Calculated properties

When the Cr<sub>W</sub> defect (next to 6 S) in S<sub>3</sub>SeW<sub>2</sub> [P3m1, No. 156] (1 in 8) is calculated with PBE+D3(BJ) (remark: doubtful), the theoretical widest gap near the Fermi level is 0.495 eV and the theoretical gap between filled and empty levels is 0.495 eV. When the As<sub>S</sub> defect in GaLiS<sub>2</sub> [I-42d, No. 122] (1 in 16) is calculated with GGA-PBE, the substitution energy is 2.39 eV. When the F<sub>i</sub><sup>×</sup> defect in F<sub>12</sub>GeK<sub>4</sub>Pt [P-3m1, No. 164] (36-atom cell) is calculated with GGA-PBEsol, the net spin moment of the cell is 1 μB and the largest spin moment on one atom is 0.431 μB. When the V<sub>Nb</sub><sup>×</sup> defect in CN<sub>2</sub>Nb<sub>2</sub>Ta [P-6m2, No. 187] (under +1.5% of biaxial strain in the (0001) plane (on the ordered crystal's own axes), 24-atom cell) is calculated with GGA-PBEsol, the density of states within about 0.4 eV of the Fermi level is 0.330 states/eV per atom. When Cu<sub>2</sub>FeGeS<sub>4</sub> [I-42m, No. 121] is calculated with HSE06 (remark: not the ground state), the largest spin moment on one atom is 3.369 μB. Measurements on it find an ordered moment of 3.5 μB (for Fe, 4.2 K, powder neutron diffraction). When AlKTe<sub>2</sub> [I4/mcm, No. 140] is calculated with PBEsol+D3(BJ), the formation energy is -0.76 eV/atom. We ran r²SCAN on C<sub>5</sub>HfNb<sub>2</sub>Ta<sub>2</sub> [Imm2, No. 44] and found that its theoretical band gap is 0.00 eV. We ran SevenNet-l3i5 (machine-learned potential) on Ga<sub>6</sub>N<sub>5</sub>P [Cm, No. 8] and found that its volume is 12.9 Å³/atom.